Calculated properties

tetragonal V<sub>5</sub>Al<sub>4</sub> [I4/mmm]; r²SCAN; a-axis lattice constant: 8.675 Å; cell length c: 3.373 Å
tetragonal Mn<sub>2</sub>NiAl<sub>3</sub> [P4/mmm]; r²SCAN; a-axis lattice constant: 2.758 Å; cell length c: 10.17 Å; crystal density: 5.355 g/cc; average nearest-neighbour interatomic distance: 2.557 Å; shortest interatomic distance: 2.477 Å
tetragonal PdCd [P4/mmm]; r²SCAN; a-axis lattice constant: 3.039 Å; cell length c: 3.685 Å; crystal density: 10.68 g/cc; average nearest-neighbour interatomic distance: 2.831 Å; shortest interatomic distance: 2.831 Å; vs measured: a = 3.028, c = 3.631 Å (diffraction)
orthorhombic Pd<sub>7</sub>InGe<sub>2</sub> [Fmmm], As<sub>Ge</sub> center, 1 in 6; r²SCAN; a-axis lattice constant: 5.707 Å; lattice constant b: 5.710 Å; cell length c: 19.90 Å; average distance from the dopant site to its 8 nearest neighbors: 2.507 Å; ΔV/V (per-atom volumes): 0.187 %
tetragonal RuZn<sub>4</sub> [I4/m], Cd<sub>Zn</sub> center, 1 in 20; r²SCAN; a-axis lattice constant: 6.334 Å; cell length c: 3.464 Å; average distance from the dopant site to its 12 nearest neighbors: 2.770 Å; ΔV/V (per-atom volumes): 1.984 %
D022 VAl<sub>3</sub>, Li<sub>V</sub> center, 1 in 9; r²SCAN; a-axis lattice constant: 3.762 Å; cell length c: 8.243 Å; average distance from the dopant site to its 12 nearest neighbors: 2.775 Å; ΔV/V (per-atom volumes): 0.977 %
orthorhombic ordered Sn<sub>0.125</sub>Ge<sub>0.125</sub>Si<sub>0.75</sub> [Pmm2]; r²SCAN; a-axis lattice constant: 3.959 Å; lattice constant b: 3.960 Å; cell length c: 11.26 Å
orthorhombic Sr<sub>2</sub>Pt<sub>5</sub>Ag<sub>5</sub> [Pmmm], Al<sub>Pt</sub> center (next to 5 Ag and 3 Pt), 1 in 10; r²SCAN; a-axis lattice constant: 4.518 Å; lattice constant b: 5.464 Å; cell length c: 9.619 Å; average distance from the dopant site to its 8 nearest neighbors: 2.681 Å; ΔV/V (per-atom volumes): -0.111 %
orthorhombic Ti<sub>2</sub>ZnGe<sub>3</sub> [Amm2]; r²SCAN; a-axis lattice constant: 3.664 Å; lattice constant b: 3.674 Å; cell length c: 13.98 Å; crystal density: 6.690 g/cc; average nearest-neighbour interatomic distance: 2.613 Å; shortest interatomic distance: 2.596 Å
tetragonal Rb<sub>2</sub>MgCdF<sub>6</sub> [P4/mmm], Zn<sub>Cd</sub> center, 1 in 4; r²SCAN; a-axis lattice constant: 5.919 Å; cell length c: 4.226 Å; average distance from the dopant site to its 6 nearest neighbors: 2.064 Å; ΔV/V (per-atom volumes): -2.696 %
tetragonal Ta<sub>8</sub>Pb [I4/mmm]; r²SCAN (remark: doubtful: the cell's symmetry or starting geometry may have kept it from a lower structure); a-axis lattice constant: 9.910 Å; cell length c: 3.425 Å
hexagonal WSi2 [P6222], Sr substituting for W, 1 in 9; r²SCAN; a-axis lattice constant: 4.700 Å; cell length c: 6.619 Å; average distance from the dopant site to its 10 nearest neighbors: 2.764 Å; ΔV/V (per-atom volumes): 5.271 %
hexagonal TiS [P-6m2], vanadium replacing titanium, 1 in 18; r²SCAN; a-axis lattice constant: 3.262 Å; cell length c: 3.199 Å; average distance from the dopant site to its 6 nearest neighbors: 2.449 Å; ΔV/V (per-atom volumes): -0.610 %
monoclinic K<sub>2</sub>YScTe<sub>4</sub> [P2/m], I<sub>Te</sub> center (next to 3 K, 1 Sc and 2 Y), 1 in 16; r²SCAN; a-axis lattice constant: 7.627 Å; lattice constant b: 4.394 Å; cell length c: 8.550 Å; average distance from the dopant site to its 6 nearest neighbors: 3.377 Å; ΔV/V (per-atom volumes): 0.005 %
orthorhombic ScAsSe [Pnma]; r²SCAN; a-axis lattice constant: 6.941 Å; lattice constant b: 3.717 Å; cell length c: 9.209 Å
tetragonal TaCuGa<sub>2</sub> [P4/mmm], Cd<sub>Ga</sub> center, 1 in 16; r²SCAN; a-axis lattice constant: 3.937 Å; cell length c: 3.799 Å; average distance from the dopant site to its 12 nearest neighbors: 2.786 Å; ΔV/V (per-atom volumes): 1.189 %